Within DFT-PBE, KTaO2S in #123 (under 10 GPa pressure) is found to have an a-axis length of 3.968 Å, a unit-cell edge length c of 4.810 Å, a D_calc of 6.229 g/cm3, a mean nearest-neighbour distance of 2.233 Å, a minimum distance from Ta to its nearest neighbors of 1.984 Å and a distance from tantalum to the furthest atom in its first coordination sphere of 1.984 Å.
VSnSe4 in #10 (+2.4% uniaxial strain parallel to [001]) was studied in PBE+D3(BJ), where its a-axis length equals 5.635 Å, its b-axis length equals 3.529 Å, its unit-cell edge length c equals 6.806 Å, its D_calc equals 5.963 g/cm3, its mean nearest-neighbour distance equals 2.541 Å and its minimum distance from V to its nearest neighbors equals 2.488 Å.
Within DFT-PBEsol, Ge6Si5C in P3m1 is found to have an a-axis length of 3.801 Å, a unit-cell edge length c of 18.96 Å, a D_calc of 4.118 g/cm3, a mean nearest-neighbour distance of 2.296 Å, a minimum distance from Si to its nearest neighbors of 2.246 Å and a distance from silicon to the furthest atom in its first coordination sphere of 2.412 Å.
W3MoSe6Te2 in #156 ((0001) in-plane biaxial strain of -1.5%) was studied in PBE+D3(BJ), where its a-axis length equals 3.283 Å, its unit-cell edge length c equals 26.20 Å, its D_calc equals 9.343 g/cm3, its mean nearest-neighbour distance equals 2.560 Å, its minimum distance from W to its nearest neighbors equals 2.529 Å and its distance from tungsten to the furthest atom in its first coordination sphere equals 2.705 Å.
Within PBE+D3(BJ), ordered MoSe0.25S1.75 in #8 ((001) in-plane biaxial strain of +2.25%) is found to have an a-axis length of 25.51 Å, a b-axis length of 3.235 Å, a unit-cell edge length c of 5.445 Å, a D_calc of 5.221 g/cm3, a mean nearest-neighbour distance of 2.404 Å and a minimum distance from Se to its nearest neighbors of 2.520 Å.
Within DFT-PBE, PbSi2C3 in #44 (+1.6% uniaxial strain parallel to [010]) is found to have an a-axis length of 3.279 Å, a b-axis length of 10.07 Å, a unit-cell edge length c of 4.678 Å, a D_calc of 6.437 g/cm3, a mean nearest-neighbour distance of 1.961 Å and a minimum distance from C to its nearest neighbors of 1.898 Å.
Within DFT-PBEsol, SiC in Pmm2 (+3% biaxial strain in the (100) plane) is found to have an a-axis length of 2.758 Å, a b-axis length of 10.29 Å, a unit-cell edge length c of 4.655 Å, a D_calc of 3.023 g/cm3, a mean nearest-neighbour distance of 1.804 Å and a minimum distance from Si to its nearest neighbors of 1.834 Å. In experiments on unstrained SiC (4-layer polytype, P63mc), the density is 3.19 g/cm³ (ceramic, sintered, mixed 4H/6H, powder with 0.22 wt% O).
Within DFT-PBEsol, HfTiNb2N4 in P2/m (+1% uniaxial strain along [001]) is found to have an a-axis length of 5.316 Å, a b-axis length of 3.073 Å, a unit-cell edge length c of 5.436 Å, a D_calc of 9.280 g/cm3, a mean nearest-neighbour distance of 2.164 Å and a minimum distance from Ti to its nearest neighbors of 2.141 Å.
ZnBi2O6 in #31 (-1.2% uniaxial strain parallel to [010]) was studied in DFT-PBE, where its a-axis length equals 7.991 Å, its b-axis length equals 5.778 Å, its unit-cell edge length c equals 5.444 Å, its D_calc equals 7.655 g/cm3, its mean nearest-neighbour distance equals 2.109 Å and its minimum distance from Bi to its nearest neighbors equals 2.108 Å.
Within DFT-PBE, MnNi6Ge6 in P6/mmm is found to have an a-axis length of 5.066 Å and a unit-cell edge length c of 7.760 Å.
Within DFT-PBEsol, Fe2CoNi in Pmmm (+2% biaxial strain in the (100) plane) is found to have an a-axis length of 2.446 Å, a b-axis length of 3.547 Å, a unit-cell edge length c of 5.095 Å, a D_calc of 8.614 g/cm3, a mean nearest-neighbour distance of 2.446 Å and a minimum distance from Ni to its nearest neighbors of 2.446 Å.
HfSiC2 in #156 (P3m1 configuration, 25% heteroatomic pairs) was studied in DFT-PBE, where its a-axis length equals 3.319 Å, its unit-cell edge length c equals 11.12 Å, its D_calc equals 7.219 g/cm3 and its mean nearest-neighbour distance equals 1.992 Å.
Within DFT-PBE, CoPt3Ge4 in #6 ((001) in-plane biaxial strain of +0.75%) is found to have an a-axis length of 5.651 Å, a b-axis length of 3.709 Å, a unit-cell edge length c of 6.112 Å, a D_calc of 12.12 g/cm3, a mean nearest-neighbour distance of 2.458 Å and a minimum distance from Ge to its nearest neighbors of 2.422 Å.
MnAl6 in Cmcm (+0.75% biaxial strain in the (001) plane) was studied in DFT-PBE, where its a-axis length equals 7.582 Å, its b-axis length equals 6.502 Å, its unit-cell edge length c equals 8.798 Å, its D_calc equals 3.320 g/cm3, its mean nearest-neighbour distance equals 2.509 Å and its minimum distance from Al to its nearest neighbors equals 2.438 Å. In the lab, MnAl6 (Cmcm) shows a = 7.552, b = 6.498, c = 8.87 Å (on the paper's own axes). In the lab, unstrained MnAl6 (Cmcm) shows a density of 3.31 g/cm³ (X-ray density, X-ray diffraction).
Cd2HfSnO6 in #87 was studied in DFT-PBE, where its a-axis length equals 5.677 Å, its unit-cell edge length c equals 8.037 Å, its D_calc equals 7.925 g/cm3 and its mean nearest-neighbour distance equals 2.131 Å.
RhCo in #166 ((11-20) in-plane biaxial strain of +3.6%) was studied in DFT-PBE, where its a-axis length equals 2.708 Å, its unit-cell edge length c equals 13.19 Å, its D_calc equals 9.899 g/cm3, its mean nearest-neighbour distance equals 2.598 Å, its minimum distance from Rh to its nearest neighbors equals 2.598 Å and its distance from rhodium to the furthest atom in its first coordination sphere equals 2.710 Å.
ordered Ge0.25Si0.75 in #11 (under 3 GPa pressure) was studied in DFT-PBE, where its a-axis length equals 6.363 Å, its b-axis length equals 3.852 Å, its unit-cell edge length c equals 6.668 Å, its D_calc equals 3.188 g/cm3, its mean nearest-neighbour distance equals 2.353 Å and its minimum distance from Ge to its nearest neighbors equals 2.374 Å.
Within DFT-PBE, Mg2CdZn3O6 in #156 ((0001) in-plane biaxial strain of +2%) is found to have an a-axis length of 3.407 Å, a unit-cell edge length c of 15.85 Å, a D_calc of 4.721 g/cm3, a mean nearest-neighbour distance of 2.019 Å, a minimum distance from Cd to its nearest neighbors of 2.166 Å and a distance from cadmium to the furthest atom in its first coordination sphere of 2.277 Å.
SnPtS2Se2 in #6 ((001) in-plane biaxial strain of +1.5%) was studied in PBE+D3(BJ), where its a-axis length equals 6.511 Å, its b-axis length equals 3.765 Å, its unit-cell edge length c equals 10.49 Å, its D_calc equals 6.923 g/cm3, its mean nearest-neighbour distance equals 2.555 Å and its minimum distance from Pt to its nearest neighbors equals 2.449 Å.
Within DFT-PBEsol, Ti3Al3C5 in #194 (under 5 GPa pressure) is found to have an a-axis length of 3.182 Å, a unit-cell edge length c of 25.79 Å, a D_calc of 4.179 g/cm3, a mean nearest-neighbour distance of 2.032 Å and an average distance from the Ti site to its 6 nearest neighbors of 2.217 Å.
Within DFT (r2SCAN), TaNbCN in #6 (+1.5% uniaxial strain parallel to [100]) is found to have an a-axis length of 5.791 Å, a b-axis length of 3.249 Å, a unit-cell edge length c of 5.812 Å, a D_calc of 9.107 g/cm3, a mean nearest-neighbour distance of 2.033 Å and a minimum distance from N to its nearest neighbors of 2.019 Å.
ordered Ge1.5Si1.5N4 in #174 was studied in DFT-PBEsol, where its a-axis length equals 7.833 Å, its unit-cell edge length c equals 2.994 Å, its D_calc equals 4.323 g/cm3, its mean nearest-neighbour distance equals 1.766 Å, its minimum distance from Ge to its nearest neighbors equals 1.822 Å and its distance from germanium to the furthest atom in its first coordination sphere equals 1.855 Å.
A15 Ta3Au was studied in DFT-PBEsol, where its a-axis length equals 5.187 Å, its D_calc equals 17.61 g/cm3 and its mean nearest-neighbour distance equals 2.670 Å. Experiment gives it a = 5.222 Å (Cr3Si type).
Ti2TaWN4 in P3m1 was studied in DFT-PBEsol, where its a-axis length equals 2.878 Å, its unit-cell edge length c equals 11.10 Å, its D_calc equals 10.78 g/cm3, its mean nearest-neighbour distance equals 2.137 Å, its minimum distance from N to its nearest neighbors equals 2.115 Å and its distance from nitrogen to the furthest atom in its first coordination sphere equals 2.232 Å.
Within DFT-PBEsol, IrPt3Ni4Si8 in #6 (-0.8% uniaxial strain parallel to [100]) is found to have an a-axis length of 7.765 Å, a b-axis length of 3.504 Å, a unit-cell edge length c of 7.850 Å, a D_calc of 9.653 g/cm3, a mean nearest-neighbour distance of 2.327 Å and a minimum distance from Si to its nearest neighbors of 2.261 Å.
CuPt-ordered Ga0.5Al0.5As (-1.5% uniaxial strain parallel to [0001]) was studied in DFT (LDA), where its a-axis length equals 3.998 Å, its unit-cell edge length c equals 19.22 Å, its D_calc equals 4.616 g/cm3, its mean nearest-neighbour distance equals 2.423 Å, its minimum distance from Ga to its nearest neighbors equals 2.425 Å and its distance from gallium to the furthest atom in its first coordination sphere equals 2.441 Å.
Y3Sc2InN6 in P3m1 was studied in DFT (r2SCAN), where its a-axis length equals 3.355 Å, its unit-cell edge length c equals 16.26 Å, its D_calc equals 5.821 g/cm3 and its mean nearest-neighbour distance equals 2.343 Å.
WGeSi in Cmmm (+2.4% biaxial strain in the (001) plane) was studied in DFT-PBE, where its a-axis length equals 4.766 Å, its b-axis length equals 8.269 Å, its unit-cell edge length c equals 4.611 Å, its D_calc equals 10.40 g/cm3, its mean nearest-neighbour distance equals 2.664 Å and its minimum distance from Si to its nearest neighbors equals 2.639 Å.
Within PBE+D3(BJ), Zn2Si2Se3Te3 in Cm is found to have an a-axis length of 13.80 Å, a b-axis length of 3.616 Å, a unit-cell edge length c of 10.14 Å, a D_calc of 5.303 g/cm3, a mean nearest-neighbour distance of 2.461 Å and a β angle of the conventional unit cell of 93.68 °.
Within DFT-PBE, HgSO4 in F-43m (at 8 GPa) is found to have an a-axis length of 8.189 Å, a D_calc of 3.588 g/cm3, a mean nearest-neighbour distance of 1.560 Å, a minimum distance from Hg to its nearest neighbors of 2.092 Å, a distance from mercury to the furthest atom in its first coordination sphere of 2.092 Å and a (V − V0)/V0 of -10.76 %. Experimentally, HgSO4 (rhombic, Pmn21) at ambient pressure has a density of 6.47 g/cm³ (293 K).
Within DFT-PBE, Cu2Bi in #194 (under 6 GPa pressure) is found to have an a-axis length of 4.681 Å, a unit-cell edge length c of 5.442 Å, a D_calc of 10.81 g/cm3, a mean nearest-neighbour distance of 2.709 Å and an average distance from the Bi site to its 11 nearest neighbors of 2.882 Å.
Within DFT-PBE, IGZO (InGaZnO4) in #160 ((0001) in-plane biaxial strain of +1.6%) is found to have an a-axis length of 3.410 Å, a unit-cell edge length c of 25.71 Å, a D_calc of 6.040 g/cm3, a mean nearest-neighbour distance of 2.014 Å, a minimum distance from Zn to its nearest neighbors of 2.000 Å and a distance from zinc to the furthest atom in its first coordination sphere of 2.038 Å. Experimentally, InGaZnO4 (amorphous) has a density of 5.9 g/cm³ (film, X-ray reflectivity).